Calculated properties

With BLYP, we obtain for NaCl-type NTb an incompressibility of 149 GPa. In the lab, it shows a bulk modulus of 176 GPa (high-pressure X-ray powder diffraction to 43 GPa).

Calculations on LaOs4Sb12 (Im-3) with r2SCAN+rVV10 yield a formation energy from the elements of -0.3 eV per atom.

Calculations on tetragonal spinel LiNbO4Zn (P4322, no. 95) with BLYP yield a calculated minimum direct band gap of 2.94 eV.

Calculations on Ba3Er2P4S16 (Pbcn, no. 60) with vdW-DF-cx yield a volume per atom of 24 A^3/atom. Experimentally, it has a volume of 24.56 Å³/atom (293 K, diffraction).

With optB88-vdW, we obtain for CoGa2O4 (Imma) a length of lattice vector a of 5.758 Å, a lattice parameter b of 6.000 Å and a lattice constant c of 8.484 Å.

Calculations on Al2Ca3O12Si3 (Ia-3d, no. 230) with PBE0 yield a low-frequency dielectric constant of 9. In the lab, it shows a static permittivity of 7.6 (grossularite garnet).

With r2SCANh, we obtain for KS8Sb5 (Pc, no. 7) a length of lattice vector a of 8.352 Å, a lattice parameter b of 19.757 Å, a lattice constant c of 12.371 Å and a β of 131.56 degrees.

With r2SCAN-L, we obtain for AgSe2Tl (P-31m, no. 162) a total magnetic moment per atom of 0.0 μ_B/atom.